Measurements on Al1 Ga1 O3 (alloy, R-3c) find a band gap of 6.45 eV (film, XPS energy-loss onset).
Task: estimate the HSE06@PBE result for Al1 Ga1 O3(11-20) surface (R3c) (7.4 Å slab).
Answer: calculated VBM–CBM gap 3.79 eV

Task: estimate the r2SCAN+D3(BJ) result for Cs1 Na1 Se1 (F-43m).
Answer: calculated VBM–CBM gap 2.00 eV